First-principles data

compound; space group; functional; remark; average volume per atom [Å3/atom]; expt.
triclinic BaSb; P-1, no. 2; DFT-PBEsol; -; 38.1; -
beta′-Cu4Ti; -; DFT-PBEsol; -; 12.1; -
monoclinic GaIn4P2As3; C2, no. 5; r2SCAN+D3(BJ)-ATM; -; 25.8; -
monoclinic Zn2CdMgTe4; Cm, no. 8; DFT-r2SCAN; -; 31.5; -
monoclinic strontium iron niobate; P2_1/c, no. 14; DFT-r2SCAN; not the ground state; 12.5; -
orthorhombic Au3Rb5O2; Pbam, no. 55; PET-MAD-S 1.6+D3(BJ) (machine-learned potential); -; 29.0; volume = 29.92 Å³/atom (diffraction)
KLiSeO4; Imm2; r2SCAN+D3(BJ)-ATM; -; 18.2; -
orthorhombic Ni3CoFe4B4; Amm2, no. 38; MACE-MPA-0 (machine-learned potential); -; 8.9; -
orthorhombic AuSn3Nb8C4; Imm2, no. 44; PET-OMat-S (machine-learned potential); -; 15.9; -
Au5Cu3; P4/mmm; MACE-MPA-0 (machine-learned potential); -; 15.9; -
ullmannite-type BiIrSe; -; DFT-r2SCAN; -; 21.3; -
trigonal GaYN2; P3_121, no. 152; SOGGA; -; 13.5; -